AuAgAl (space group R3m); r2SCAN+rVV10; density of states within about 0.2 eV of the Fermi energy 0.239 states/eV per atom; Fermi-surface average of vF 11.08 10⁵ m/s
InAlN2 (space group R3m), (11-20) surface, 8.3 Å film; DFT-r2SCAN; ionization potential (IP) 5.23 eV
PtPb (space group P63/mmc); DFT (LDA) (remark: doubtful: it includes the strain energy of another functional's geometry); formation energy -0.21 eV/atom [measured: formation enthalpy = -69.39 kJ/mol, or -0.3596 eV/atom (high-temperature direct synthesis calorimetry)]
GeO, 2D sheet; DFT (LDA); ionization potential (IP) 5.92 eV
Al3P2As (space group P3m1), P_Al (q = 0) center (next to 4 P), 24-atom supercell, elemental reference states; DFT-PBE; energy of formation 2.78 eV
Cd2ZnSSe2 (space group I-4m2), S_i (q = 0) center, 30-atom supercell, elemental reference states; DFT-PBEsol (remark: doubtful: it includes the strain energy of another functional's geometry); energy of formation 1.38 eV
1T-SnSe2 (space group P-3m1), 2D sheet, layer count 1; DFT-r2SCAN; ionization potential (IP) 6.29 eV
In3As2Sb (100) surface (space group I-4m2), 4.4 Å thick; DFT (LDA); electron affinity (EA) 3.94 eV
CdZn3O4 (11-20) surface (space group P3m1), 8.2 Å thick; DFT (LDA); electron affinity (EA) 5.31 eV
C15 ZrMo2, Hf_Zr center, 25% Hf-doped; DFT-PBEsol; density of states within about 0.4 eV of the Fermi energy 0.613 states/eV per atom
β-Ga2O3 (space group C2/m); PBE0@PBE; calculated energy gap 4.75 eV [measured: band gap = 4.6 eV (beta, monoclinic, powder, 300 K, diffuse reflectance)]
C40 TaGe2; MACE-MPA-0 (machine-learned potential); volume per atom 16.2 Å³ per atom [measured: volume = 15.79 Å³/atom (diffraction)]
AlAs (001) surface (space group Pa-3), 10.4 Å thick; DFT-r2SCAN; electron affinity (EA) 4.06 eV [measured: AlAs (F-43m): electron affinity = 3.5 eV (300 K)]
TiFe (110) surface (space group Pm-3m), 6.2 Å thick; DFT-PBEsol (remark: doubtful); surface energy 2.94 J m-2
cubic Laves phase CaIr2, Ir_Ca (q = 0) center, 24 atoms per supercell; DFT-PBEsol; density of states within about 0.4 eV of the Fermi energy 0.950 states/eV per atom
YNbO4 (space group P2_1); DFT-r2SCAN; aggregate shear-wave velocity VS 3.708 km/s; Debye temperature ΘD from the average sound velocity 536.7 K
SrCuZnGe2 (100) surface (space group I-4m2), 6.3 Å thick; DFT-PBEsol; surface energy 1.07 J m-2
BiSc3SeTe5 (space group Cm); PBE+D3(BJ); calculated minimum direct band gap 0.450 eV
In3Al2P4As (11-20) surface (space group R3m), 8.1 Å thick; DFT (LDA); ionization potential (IP) 5.55 eV
SiGe2C (space group P-4m2); DFT-PBEsol; density of states within about 0.4 eV of the Fermi energy 0.096 states/eV per atom; Ge3C–Si3C mixing energy (P-4m2 endmembers as reference) 71.03 meV per atom
Ta3Nb3AsP5 (space group Cm); LAK (remark: doubtful: it includes the strain energy of another functional's geometry); TaNbP2–TaNbAs2 mixing energy (Cm endmembers as reference) 6.890 meV per atom
MoN (space group I4/mmm), (110) surface, 6.0 Å film; PET-OMat-S (machine-learned potential); surface energy 1.64 J m-2
PdSn (space group Pnma); PET-MAD-S 1.6 (machine-learned potential); volume per atom 19.6 Å³ per atom [measured: volume = 18.74 Å³/atom (diffraction)]
high quartz (SiO2); DFT-PBEsol; calculated energy gap 5.47 eV [measured: SiO2 (quartz, P3121): band gap = 9.0 eV (approximate)]